Compound & Symmetry & Case & Functional & Remark & Result & measured \\
\hline
rutile O$_2$V & - & - & r2SCAN meta-GGA & - & density of electronic states g(E) within roughly 0.4 eV on either side of the Fermi level 0.462 states/eV per atom; near-E$_F$ spin polarization 99.58 %; highest Gamma-point phonon wavenumber of the calculated cell 644.7 cm^-1; maximum spin magnetic moment on a single atom 0.960 μ_B & - \\
Ca$_2$Se$_5$Si & No. 8 & - & r2SCAN meta-GGA & - & calculated band gap 0.9 eV & - \\
F$_6$HfV & No. 225 & - & DFT-LDA & - & mean atomic volume 16 Å³ per atom & volume 16.25 Å³/atom (diffraction) \\
SrHfN2 & P4/nmm & - & DFT (PBEsol) & - & mean atomic volume 16 Å³ per atom & - \\
ordered In$_{0.75}$Ga$_{0.25}$Se$_{0.5}$S$_{0.5}$ & No. 160 & - & r²SCAN+D3(BJ) & - & conduction-band effective mass 0.15 m₀ & - \\
AgCu6Ge & P-6m2 & - & DFT (PBEsol) & - & lowest zone-center optical phonon frequency (negative if imaginary) 93.32 cm^-1; phonon-limited basal-plane resistivity at room temperature 10.50 uOhm cm; c-axis ρ$_e$-ph at room temperature 5.939 uOhm cm; electron-phonon interaction constant lambda 0.295; average distance an electron travels between collisions at room temperature 14.69 nm & - \\
AuIn2 & Fm-3m & - & HSE06 hybrid DFT & - & density of electronic states g(E) within roughly 0.2 eV on either side of the Fermi level 0.306 states/eV per atom; mean magnitude of the group velocity on the Fermi surface 13.66 10⁵ m/s & - \\
B$_2$CaGa$_2$O$_7$ & No. 155 & pressure: 2 GPa & HISS & - & mean atomic volume 13 Å³ per atom & - \\
CoNiCuAl3 & Amm2 & - & DFT (PBEsol) & - & mean atomic volume 12 Å³ per atom & - \\
Ta2W3 & R-3m & - & DFT (PBEsol) & without LO-TO splitting & highest Γ-point phonon frequency 203 cm^-1 & - \\
Ag$_2$CeY$_3$ & No. 123 & - & HSE12s & doubtful: the average over energy may be far from the value at the Fermi level itself, and can even change the other way & density of electronic states g(E) within roughly 0.4 eV on either side of the Fermi level 0.838 states/eV per atom & - \\
NiPd$_2$Ta & No. 123 & (001) biaxial strain, ε$_∥$ = -3.6%, ε$_⊥$ = 0 & r2SCAN meta-GGA & without LO-TO splitting & highest Γ-point phonon frequency 271 cm^-1 & - \\
TmBi2S4Br & P4/mmm & - & mBEEF & - & density of electronic states g(E) within roughly 0.2 eV on either side of the Fermi level 0.754 states/eV per atom; near-E$_F$ spin polarization -82.49 %; maximum spin magnetic moment on a single atom 1.701 μ_B & - \\
GeSiC & P3m1 & at 1.5 GPa & GFN1-xTB (tight binding) & - & mean atomic volume 15 Å³ per atom & - \\
NbSe$_2$ & No. 166 & - & r²SCAN+D3(BJ) & doubtful & lattice constant c 19.25 Å & - \\
MgTe$_6$Zn$_5$ & No. 156 & (10$\bar{1}$0) plane strained biaxially by -1.6% & evGW0@PBEsol & - & calculated E$_g$^dir 2.437 eV & - \\